At the MACE-MPA-0+D3(BJ) (machine-learned potential) level, trigonal scandium yttrium gallium nitride (ScY3Ga2N6) (P3m1, No. 156) shows a Voigt–Reuss–Hill shear modulus of 35.54 GPa, a Hill Young's modulus E_H of 96.13 GPa, a c11 of 154.1 GPa, a c12 of 90.90 GPa, a c13 of 92.27 GPa and a c33 of 123.6 GPa.

According to HSE06 hybrid DFT, triclinic calcium aluminum gallium oxide (CaAlGa3O7) (P1, No. 1) (uniaxially strained by -1% along [010]) has an a of 5.584 Å, a lattice parameter b of 7.863 Å, a length of lattice vector c of 7.994 Å, a D_calc of 4.050 g/cm3, an average nearest-neighbor distance ⟨d_NN⟩ of 1.834 Å and a shortest O nearest-neighbour distance of 1.730 Å.

At the PET-OMat-S (machine-learned potential) level, triclinic In3GaS4Te2 (P1, No. 1) shows a transverse acoustic velocity v_T in polycrystalline form of 1.639 km/s and a Debye temperature from elastic constants of 171.9 K.

At the PET-MAD-S 1.6 (machine-learned potential) level, trigonal Cs-In-Bi compound CsIn5Bi2 (P3m1, No. 156) shows a cell volume per atom of 36.7 Å³ per atom.

Measurements on LaFeO3 (Pnma) find an ordered moment of 4.4 μB (for Fe, at 110 K, by neutron diffraction, on a polycrystal). At the DFT (PBEsol) level, cubic lanthanum orthoferrite (Pm-3m, No. 221) shows a density of states within about 0.2 eV of the Fermi energy of 0.489 states/eV per atom, a spin polarisation of the electronic states near the Fermi level of -65.07 % and a largest local magnetic moment (spin contribution) of 2.312 μB.

At the DFT (PBEsol) level, trigonal titanium molybdenum nitride (TiMoN2) (P312, No. 149) shows a density of states within about 0.4 eV of the Fermi energy of 0.326 states/eV per atom, a Voigt–Reuss–Hill shear modulus of 223.7 GPa, a Hill Young's modulus E_H of 548.9 GPa, a c11 of 538.9 GPa, a c12 of 208.7 GPa and a c13 of 188.4 GPa.

According to HSE06 hybrid DFT, triclinic indium tin selenide (In2SnSe5) (P1, No. 1) has a cell volume per atom of 34.3 Å³ per atom.

According to TASK, barium monoferrite (BaFe2S4) (I4/m, No. 87) has a largest local magnetic moment (spin contribution) of 3.571 μB.

According to HSE06 hybrid DFT, monoclinic BaGeAs2O8 (C2/m, No. 12) (ε_biax = -3% in the (001) plane) has a computed E_g^dir of 5.253 eV.

At the DFT-LDA level, orthorhombic titanium carbide (Ti3C) (Immm, No. 71) shows a cell volume per atom of 13.8 Å³ per atom.

According to PET-OMat-S+D3(BJ) (machine-learned potential), rhombohedral CaMgSbI (R-3m, No. 166) has a formation energy from the elements of -1.16 eV atom⁻¹.

According to MACE-MPA-0 (machine-learned potential), tetragonal Ti-W-Cu compound Ti4WCu3 (P4/mmm, No. 123) has a Voigt–Reuss–Hill shear modulus of 45.75 GPa, a Hill Young's modulus E_H of 122.3 GPa, a c11 of 168.1 GPa, a c12 of 119.2 GPa, a c13 of 103.8 GPa and a c33 of 141.6 GPa.

According to HSE06 hybrid DFT, orthorhombic Cd4ZnSe2Te3 (Imm2, No. 44) has a formation energy from the elements of -0.66 eV atom⁻¹.

At the DFT (PBEsol) level, trigonal hafnium zirconium tantalum nitride (HfZr2TaN4) (P3m1, No. 156) shows a formation energy from the elements of -1.71 eV atom⁻¹.

At the DFT (PBEsol) level, orthorhombic Ga2AlNP2 (Imm2, No. 44) shows a hole eff. mass (directional harmonic avg.) of 0.212 m0, a Voigt–Reuss–Hill shear modulus of 59.79 GPa, a Hill Young's modulus E_H of 151.4 GPa, an isotropic Poisson ratio (VRH) of 0.266 and a hardness (Vickers, empirical estimate) of 9.028 GPa.

According to HSE06 hybrid DFT, orthorhombic Al3BP3As (Pmm2, No. 25) (ε_biax = -1% in the (001) plane) has a computed band gap of 1.26 eV.

At the SG4 level, monoclinic CuAgB2S2Se2 (C2, No. 5) shows a hole eff. mass (directional harmonic avg.) of 0.753 m0.

According to HSE06 hybrid DFT, tetragonal Co-Al-Cu compound CoAl2Cu (P4/mmm, No. 123) (remark: doubtful) has a largest normal-mode wavenumber at the simulation cell's Brillouin-zone center of 395.7 cm-1.

According to DFT (PBEsol), CaSc2ZrO6 (R3) (at 2.5 GPa) has a softest optical mode frequency at q = 0 (negative if unstable) of 177.0 cm-1, an orientationally averaged electronic relative permittivity ε_r,∞ of 4.567, a static refractive index n(0) averaged over directions of 2.137 and a refractive index difference n_e − n_o of -0.076.

When Ga0.25Al0.75N (alloy, wurtzite, P63mc) is measured, the band gap is 5.25 eV (film, 300 K, deep-UV photoluminescence). At the DSH level, trigonal ordered Ga0.25Al0.75N (P3m1, No. 156) shows a computed band gap of 5.38 eV.

According to r2SCAN+D3(BJ), monoclinic CaClI (C2/m, No. 12) (external pressure of 1 GPa) has a cell volume per atom of 32.5 Å³ per atom.

According to TASK, monoclinic cadmium mercury zinc sulfide (CdHg2ZnS4) (Cm, No. 8) (uniaxially strained by -1.5% along [100]) has a computed band gap of 1.47 eV.

According to GFN1-xTB (tight binding), GeSi7C2 (R3m) (-1% biaxial strain in the (0001) plane) has a cell volume per atom of 17.7 Å³ per atom.

At the PET-OMAD-S (machine-learned potential) level, cubic Ca-Rh compound Ca2Rh (Fm-3m, No. 225) shows a polycrystalline P-wave velocity of 4.158 km/s, a transverse acoustic velocity v_T in polycrystalline form of 2.048 km/s and a Debye temperature from elastic constants of 230.3 K.

Experiment gives YNbO4 (C2/c) a volume of 12.36 Å³/atom (diffraction). According to DFT (PBEsol), cubic yttrium niobate (YNbO4) (F-43m, No. 216) has a cell volume per atom of 31.8 Å³ per atom.

At the DFT (PBEsol) level, Cs3Cd2Cl7 (I4/mmm) shows a c33 of 42.12 GPa, a c44 of 6.04 GPa, an isotropic Poisson ratio (VRH) of 0.321, a polycrystalline P-wave velocity of 3.103 km/s, a transverse acoustic velocity v_T in polycrystalline form of 1.593 km/s and a Debye temperature from elastic constants of 169.6 K.

According to HSE12, tetragonal Ba-Pt-In compound BaPt2In2 (I4/mmm, No. 139) has a computed band gap of 0.00 eV.

At the MACE-MPA-0 (machine-learned potential) level, hexagonal titanium zinc indium phosphide (Ti4ZnInP2) (P-6m2, No. 187) shows a softest optical mode frequency at q = 0 (negative if unstable) of 75.33 cm-1.

Experiment gives PdAl (Pm-3m) a = 3.036 Å (CsCl type, high-temperature form) and a density of 7.812 g/cm³ (cubic, phase stable above 1128 K, X-ray). At the r2SCAN meta-GGA level, B2 PdAl (Pm-3m, No. 221) shows an a of 3.052 Å, a D_calc of 7.795 g/cm3, an average nearest-neighbor distance ⟨d_NN⟩ of 2.643 Å, a shortest Pd nearest-neighbour distance of 2.643 Å and a maximum first-shell bond length around palladium of 2.643 Å.

According to r2SCAN+SOC, tetragonal Ti-Ir-Zn compound Ti4IrZn3 (P4/mmm, No. 123) has a formation energy from the elements of -0.41 eV atom⁻¹.

According to MACE-MPA-0 (machine-learned potential), hexagonal Zr2NS (P63/mmc, No. 194) has an incompressibility of 161 GPa.

According to SevenNet-0 (machine-learned potential), Sc2O2Te (P-3m1) has a formation energy from the elements of -2.71 eV atom⁻¹.